CuPt-ordered Al0.5Ga0.5As | hybrid DFT (HSE06) | V/N 22.9 A^3/atom
Sb2SSe2, sheet, two layers, parallel, Se over Se | DFT (LDA) | valence band maximum below the vacuum level 5.29 eV
Rb2CuAuC4 [#123], 1 + 1 superlattice | DFT-PBEsol | formation energy 0.31 eV atom⁻¹
ScTiGe [P4/nmm] | DFT (r2SCAN) | cell parameter a 3.905 Å | lattice parameter c 7.301 Å | calculated density 4.934 g/cm³ | mean nearest-neighbour distance 2.766 Å | avg. distance from Ge to its 9 NNs 2.791 Å
Hf2Zr2RuRh3 [#8], 2 + 2 superlattice | DFT (r2SCAN) | calculated density 11.15 g/cm³ | mean nearest-neighbour distance 2.703 Å | cell parameter a 19.60 Å | b lattice parameter 3.248 Å | lattice parameter c 8.880 Å | cell angle beta (conventional cell) 90.00 °
A15 Nb3Sn [#223] | DFT (r2SCAN) (remark: doubtful: the average over energy may be far from the value at the Fermi level itself, and can even change the other way) | electronic DOS in a window of about ±0.4 eV centered on the Fermi energy 1.105 states/eV per atom
PtPdNiGa [#47] | OFR2 | calculated energy band gap 0.00 eV
BaCaZn2Bi2H2 [#6], 2 + 2 superlattice | GLLB-SC | hole effective mass (harmonic mean over directions) 0.068 m_0
Rb2ZrI3Br3 [#166], 2 + 2 superlattice | hybrid DFT (HSE06) (remark: doubtful) | hole effective mass (harmonic mean over directions) 0.950 m_0
VPd2 [#71] | vdW-DF3-opt2 | V/N 14.1 A^3/atom; vs lab value: volume = 14.18 Å³/atom (diffraction)
CaF2-type NiSi2 | DFT-PBEsol | electronic DOS in a window of about ±0.4 eV centered on the Fermi energy 0.296 states/eV per atom | Voigt–Reuss–Hill shear modulus 52.63 GPa | modulus of elasticity (Hill average) 142.2 GPa | C11 199.6 GPa | C12 138.9 GPa | C44 76.10 GPa
rutile-type ZrO2 [P42/mnm] | HSE06+BSE | binding energy of the first direct exciton 0.487 eV | 589 nm refractive index with excitonic contributions included 2.196; vs lab value: ZrO2 (phase not stated): refractive index = 2.148 (at 633 nm, bulk)
Li2MnBr2Cl2 [#25], 2 + 2 superlattice | DFT-PBEsol | orbital magnetic moment of the most magnetic element 0.006 μ_B | Poisson's ratio (Voigt–Reuss–Hill average) 0.253 | longitudinal sound speed in the polycrystalline material 3.566 km s⁻¹ | vt (polycrystal) 2.051 km s⁻¹ | Debye characteristic temperature from elastic data 245.9 K
Sn2Zn2TeSSe2 [#156], 1 + 1 superlattice | r2SCAN+rVV10 | formation energy -0.43 eV atom⁻¹
VIr2Si3 [#160] | SevenNet-0 (machine-learned potential) | formation energy -0.52 eV atom⁻¹
Co4Al4GaGe [P-3m1], 1 + 1 superlattice | DFT-PBEsol | electronic DOS in a window of about ±0.4 eV centered on the Fermi energy 0.698 states/eV per atom